First-principles data

Formula	Space group	Case	Functional	Remark	Computed Eg (direct) [eV]	expt.
Sc2Y2AlN5	R3m	-	PBEsol	doubtful: the gap is so narrow that the bands may be crossed or inverted	0.908	-
Si2GeO6	C222	-	HSE06@PBE	-	6.711	-
AlBNP	P3m1	biaxially strained by -1% in the (0001) plane	GW (G₀W₀@PBEsol)	-	2.345	-
LiF	Fm-3m	at 5 GPa	PBE0@PBE	-	13.05	LiF (NaCl structure, Fm-3m) at ambient pressure: band gap 13.6 eV
ordered AlP0.5As0.5	Pm	+1.6% strain along the [010] axis, no transverse cell relaxation	PBE+D3	-	1.381	-
Ge2HfTiO6	Fm-3m	-	GW (G₀W₀@PBE)	-	1.869	-
ordered Mg0.75Zn0.25O	P3m1	-	mBJ	-	3.959	-
rock-salt SrSe	Fm-3m	-	PBE0	-	4.594	smallest direct gap 4.47 eV (NaCl type, single crystal, 2 K, direct gap at X point)
4H-SiC	-	initial space group P63mc	GFN1-xTB (tight binding)	-	3.118	SiC (3C, F-43m): smallest direct gap 6.0 eV (298 K)
2H-WTe2	-	-	GW (G₀W₀@PBE)	-	1.317	-
CdSe	P6_3mc	keeping the CdS lattice	HSE06@PBE	-	1.797	unstrained CdSe (hexagonal, P63mc): band gap 1.7 eV
WO3	Cmcm	-	GW (G₀W₀@PBE)	-	2.441	WO3 (P21/c): smallest direct gap 3.5 eV (direct optical gap, photoelectrochemical)
Ge2Sb2SeTe4	Cm	-	r2SCAN	doubtful: the gap is so narrow that the bands may be crossed or inverted	0.070	Ge2Sb2SeTe4 (alloy, R-3m): band gap 0.59 eV (film, FTIR reflectance and ellipsometry)
Ba2SnTiO6	P4mm	-	PBEsol	-	3.085	-
tausonite (SrTiO3)	-	-	LDA	-	2.158	smallest direct gap 3.75 eV (perovskite, ellipsometry)
β-MoSi2	-	(0001) in-plane biaxial strain of +3%, no out-of-plane cell relaxation	HSEsol	-	0.902	-
Bi3AlO6	R3	-	HSE06@PBE	-	3.598	-
AlB5N6	R3	under 6 GPa pressure	HSE06@PBE	-	7.036	-
TiRuO3	R-3	-	LDA	doubtful: the gap is so narrow that the bands may be crossed or inverted	0.350	-
ordered Mg0.25Cd0.75S	Pm	-	PBEsol	-	1.521	-
ordered ZnSe0.5Te0.5	P3m1	-	B3LYP	-	1.681	ZnSe0.5Te0.5 (alloy, F-43m): band gap 2.12 eV
SnGeSiN4	Pm	biaxially strained by -1.5% in the (100) plane	GLLB-SC	-	2.882	-
CsAsF6	R-3	on the lattice of CsSbF6	HSE06@PBE	-	8.134	-
InSe	Pnnm	-	PBEsol	-	1.006	InSe (hexagonal layered): smallest direct gap 1.4 eV
ilmenite-type MnSnO3	R-3	biaxially strained by -1.5% in the (0001) plane	r2SCAN	doubtful	1.086	-
ordered GaP0.25As0.75	Amm2	-	GW (G₀W₀@PBE)	-	1.528	GaP0.25As0.75 (alloy, F-43m): band gap 1.72 eV (film, photoluminescence)
SnSi3Ge4	Cm	+0.8% biaxial strain in the (001) plane	GFN1-xTB (tight binding)	doubtful: the gap is so narrow that the bands may be crossed or inverted	0.152	-
TiGeO4	P-42_1m	(001) in-plane biaxial strain of -2.25%, no out-of-plane cell relaxation	PBE	-	1.500	-
BaB2ZrO6	R-3	(0001) in-plane biaxial strain of -3%, no out-of-plane cell relaxation	PBE	-	4.893	-
w-AlN	-	-	HSE06	-	5.554	band gap 6.1 eV (direct)
Ba3In2O5F2	I4/mmm	-	LAK	-	3.350	-
Sr2TiSnO6	Fm-3m	keeping the Ba2TiSnO6 lattice	HSE06	-	4.583	-